Computed values

In the lab, unstrained Co0.75Mn0.25 (alloy, Fm-3m) shows an ordered moment of 0.6 μB (for Co, average moment). Within GGA-PBEsol, MnCo3 (P63/mmc) (+2% biaxial strain in the (0001) plane) is found to have a density of states within about 0.2 eV of the Fermi energy of 1.652 states/eV per atom, a spin polarization ratio near the Fermi energy of 46.55 %, a largest local magnetic moment (spin contribution) of 0.629 μB, a strain energy of 13.61 meV atom⁻¹ and an average in-plane stress (tensile positive) of 10.33 GPa. Within optPBE-vdW, Co2PdPtNi8 intermetallic (C2/m, #12) is found to have a density of states within about 0.4 eV of the Fermi energy of 1.386 states/eV per atom, a spin polarization ratio near the Fermi energy of -64.92 % and a largest local magnetic moment (spin contribution) of 1.737 μB. GaS (gallium sulfide) (Fm-3m, #225) (keeping the GaSe lattice) was studied in r²SCAN, where its mean nearest-neighbor separation equals 2.737 angstrom and its average distance from the S site to its 6 nearest neighbors equals 2.737 angstrom. Cl4 Ge1 Mn1 (C2/m, #12) was studied in PBEsol+SOC, where its net magnetization equals 0.83 Bohr magnetons per atom. C56H62Ge2 (P-1) was studied in r²SCAN+D3(BJ) (remark: doubtful: it includes the strain energy of another functional's geometry), where its formation energy from the elements equals -0.07 eV atom⁻¹. Within SevenNet-0 (machine-learned potential), BaLiZnAl intermetallic (R3m, #160) is found to have a volume per atom of 26.0 A^3/atom. Within r²SCAN, ordered CdS0.25Se0.5Te0.25 (R3m, #160) is found to have a volume per atom of 29.5 A^3/atom. Within M11-L, β-CuCNS (R3m, #160) (+1.6% strain applied along the [11-20] axis) is found to have a harmonic average of the effective mass of holes over crystal directions of 0.857 m0. Mg2PbCl6 (magnesium lead chloride) (P-31m, #162) (+1.5% isotropic strain within the (0001) plane) was studied in r²SCAN, where its calculated band-gap energy equals 4.70 eV. Experiment gives SrMoO3 (Pm-3m) a formation enthalpy of -306 kcal/mol (298 K). Within HSE, SrMoO3 (I4/mcm) (remark: doubtful: it includes the strain energy of another functional's geometry) is found to have a formation energy from the elements of -2.40 eV atom⁻¹. TiAlMo5 intermetallic (Fmm2, #42) (at 1.5 GPa) was studied in PET-OMAD-S (machine-learned potential), where its volume per atom equals 15.1 A^3/atom. Within HSE, Ti2CoPd3Ge3 (titanium cobalt palladium germanide) (Amm2, #38) (remark: doubtful) is found to have a formation energy from the elements of -0.62 eV atom⁻¹.